DFT results

Compound; Space group; Case; Functional; Calculated band gap [eV]; measured
yttrium scandium indium nitride YSc2In2N5; C2/m, #12; (100) face, 18.7 Å thick layer; DFT-r2SCAN; 0.0; -
monoclinic GaAlO3(100) slab; -; 11.7 Å thick layer; DFT (LDA); 3.1; GaAlO3 (alloy, R-3c): band gap = 6.45 eV (film, XPS energy-loss onset)
B1 MgS(110) slab; -; 20.1 Å thick layer; HSE06@PBE; 2.8; -
copper zirconium phosphide Cu2ZrP2; P-3m1, #164; (0001) face, 18.2 Å thick layer; vdW-DF-C09; 0.0; -
face-centered cubic Tc(001) slab; -; 7.7 Å thick layer; DFT-PBE; 0.0; bulk Tc (hcp, P63/mmc): band gap = 0 eV (a metal, no gap)
Li-Mg compound LiMg2; R32, #155; (10-10) face, 9.5 Å thick layer; DFT (LDA); 0.0; -
hafnium zirconium oxide HfZrO4; -; (010)-oriented film, ~7 Å thick ({100} of the parent tetragonal lattice), outermost O replaced by S; DFT-HSE06; 0.0; -
GaAl3As4; P-3m1; (11-20) surface, 9.3 Å film; DFT-PBE; 0.0; bulk Ga0.25Al0.75As (alloy, F-43m): band gap = 2.0 eV (300 K, indirect, Schottky barrier photoresponse)